NaScBi2O6 (R3, No. 146); SevenNet-0 (machine-learned potential); mean atomic volume: 14.5 A^3/atom
CaTcF6 (R-3, No. 148); r²SCAN; mean atomic volume: 18.2 A^3/atom
Pt4NiCu3 (P4/mmm, No. 123), uniaxial [100] strain of -1.5%; EAM (force field); mean atomic volume: 12.7 A^3/atom
Sr3Ca3As4Bi2 (P-62m, No. 189); r²SCAN; mean atomic volume: 31.6 A^3/atom
Zr5Zn2Al (I4/mmm); HSE06; mean atomic volume: 19.8 A^3/atom
CO2 (Pa-3), at 1 GPa; LDA; mean atomic volume: 11.8 A^3/atom; vs observed: CO2 (Pa-3) at ambient pressure: volume 14.82 Å³/atom (150 K, diffraction)
SnSi3C2Ge2 (Cm, No. 8), at 1.5 gigapascals; MACE-MPA-0 (machine-learned potential); mean atomic volume: 15.9 A^3/atom
LiUO3 (R-3c, No. 167); r²SCAN; mean atomic volume: 12.8 A^3/atom
MgCd3S2Se2 (Fmm2, No. 42); HSE06; mean atomic volume: 26.5 A^3/atom
D022 VAl3; HSE06; mean atomic volume: 14.4 A^3/atom
Ca4Cu8SnGeAs6 (I-42m, No. 121); HSE03; mean atomic volume: 18.3 A^3/atom
Cu3TlS6 (Cmmm, No. 65); r²SCAN; mean atomic volume: 19.0 A^3/atom
Ag4Cd2Si2SeSTe6 (P1); MACE-MPA-0 (machine-learned potential); mean atomic volume: 30.6 A^3/atom
Sc4GeTe3 (Pm-3m, No. 221); GGA-PBEsol; mean atomic volume: 23.3 A^3/atom
Pd3Cu7 (C2/m), +2.4% uniaxial strain along [001]; r2SCAN+D3(BJ); mean atomic volume: 12.4 A^3/atom
SrSiVBiO8 (P3, No. 143); mBEEF; mean atomic volume: 13.8 A^3/atom
Pb5SnZnSe7 (R3m, No. 160), uniaxial [0001] strain of -1%; BEEF-vdW; mean atomic volume: 29.5 A^3/atom
AgCu7 (P-6m2, No. 187), at 9 gigapascals; EAM (force field); mean atomic volume: 13.0 A^3/atom
CuS2TaO7 (Cmcm); r2SCAN+D3(BJ); mean atomic volume: 12.8 A^3/atom
Co2PtTiSi2 (P-4m2); OFR2; mean atomic volume: 14.1 A^3/atom
Sr2CdSb2 (Cmc21, No. 36); HSE06; mean atomic volume: 34.1 A^3/atom
V4WC4N (R-3m); GGA-PBEsol; mean atomic volume: 9.0 A^3/atom
Pb5SSe3Te (R3m, No. 160); PET-OMat-S (machine-learned potential); mean atomic volume: 30.4 A^3/atom
Pd2NiSn4 (R-3m), +4.5% uniaxial strain along [1-100]; HISS; mean atomic volume: 20.0 A^3/atom
CaLaIrZn (Amm2, No. 38), uniaxial [001] strain of -2.25%; GGA-PBEsol; mean atomic volume: 23.5 A^3/atom
BaRuN3 (Cmcm, No. 63); MACE-MPA-0 (machine-learned potential); mean atomic volume: 16.7 A^3/atom
MgCdS2 (P-3m1); GGA-PBEsol; mean atomic volume: 18.8 A^3/atom
Ni9GaGe2 (P4/mmm, No. 123); SevenNet-l3i5 (machine-learned potential); mean atomic volume: 11.4 A^3/atom
PtPd15 (P-6m2, No. 187); EAM (force field); mean atomic volume: 14.8 A^3/atom
C4H10F4SiS2 (P21/c, No. 14); HSE06+D3; mean atomic volume: 10.1 A^3/atom
ErZrCo2 (Fm-3m, No. 225); MACE-MPA-0 (machine-learned potential); mean atomic volume: 17.2 A^3/atom
DyCuPb (F-43m, No. 216); MS-B86bl; mean atomic volume: 23.6 A^3/atom